Computed values

With r²SCAN, we obtain for Suzuki-type CoLi₆Cl₈ a density of 2.39 g/cm³, a formation energy with respect to competing phases of 1 meV/atom and a cohesive energy Ec of 3.50 eV/atom.
With r2SCAN+U, we obtain for CeZnF6 (Fm-3m) a net magnetic moment μ of 0.0 μB per atom.
With r²SCAN, we obtain for Mg₂PN₃ (Cmc2₁) a density of 3.12 g/cm³ and a cohesive energy Ec of 4.65 eV/atom.
Calculations on Co₆YLuB₄ (P6/mmm) with r²SCAN yield a net magnetic moment μ of 0.0 μB per atom.
Calculations on AlGaHgTe₄ (I4̄) with HSE yield a calculated band gap Eg of 1.6 eV.
With r2SCAN+rVV10, we obtain for FeNaO₂ (Pna2₁) a formation energy per atom of -1.8 eV/atom. Measurements on FeNaO2 (Pna21) find a formation enthalpy of -698.3 kJ/mol (orthorhombic, 298 K).
Calculations on Ag₂MgPm (Fm3̄m) with r²SCAN yield a bulk elastic modulus of 68 GPa.
Calculations on AgRb₂C₃ (R3m) with r²SCAN yield a r2SCAN high-frequency relative permittivity of 2.74.
Calculations on MnSb2Te4 (R-3m) with r²SCAN yield a max. atomic moment of 4.45 μ_B, a saturation magnetisation μ_0M_s of 0.00 T and a lowest energy among non-FM spin configurations, referenced to FM of -3 meV per magnetic atom.
Calculations on Mn2PO3N (Cm) with r2SCAN+rVV10 yield a volume per atom of 13 Å³/atom.
Calculations on Zr₂O (Pnnm) with r²SCAN yield a formation energy per atom of -2.0 eV/atom.
Calculations on LiMnO2 (Imma) with r2SCAN+U yield a max. atomic moment of 3.70 μ_B, a saturation magnetisation μ_0M_s of 0.05 T, a magnitude of the spin polarisation P at the Fermi energy of 43 % and a lowest energy among non-FM spin configurations, referenced to FM of -16 meV per magnetic atom. In experiments on LiMnO2 (Pmmn), the ordered moment is 3.69 μB (for Mn, 11 K, neutron powder diffraction).
With r²SCAN, we obtain for MoLiF₄ (Cmmm) a density of 4.17 g/cm³ and a cohesive energy Ec of 4.55 eV/atom.
Calculations on Y₂AgLiTe₄ (P3m1) with HSE yield a calculated smallest direct band-gap energy Eg,dir of 2.36 eV, a density of 5.49 g/cm³ and a formation energy with respect to competing phases of 15 meV/atom.
Calculations on InGdSe₂ (R3̄m) with r2SCAN+rVV10 yield a density of 6.25 g/cm³, a formation energy with respect to competing phases of 53 meV/atom and a cohesive energy Ec of 4.55 eV/atom.
Calculations on Li3BN2 (C2/c) with r²SCAN yield a calculated smallest direct band-gap energy Eg,dir of 4.05 eV.